Al7As2Sb5 (R3m), -1% uniaxial strain along [11-20] / PBEsol / energy difference ΔE with respect to the unstrained lattice: 0.714 meV/atom / σ_uniaxial (tensile > 0): -0.841 GPa
NiSiGe (F-43m) / LAK / density of states N(E) averaged over approximately E_F ± 0.2 eV: 0.305 states/eV per atom / mean carrier speed at the Fermi energy: 7.708 10⁵ m/s
sodium carbide (Immm) / r2SCAN / mean atomic volume: 17.5 Å³ per atom [expt.: volume 18.05 Å³/atom (diffraction)]
Nb2InB2 (Cmmm) / PET-MAD-S 1.6 (machine-learned potential) / VRH shear modulus G: 52.60 GPa / VRH-averaged elastic modulus E: 138.7 GPa / isotropic Poisson ratio (VRH): 0.319 / aggregate compressional wave velocity V_P: 5.028 km s⁻¹ / polycrystalline shear wave velocity: 2.594 km s⁻¹ / Debye temperature Θ_D from the average sound velocity: 361.5 K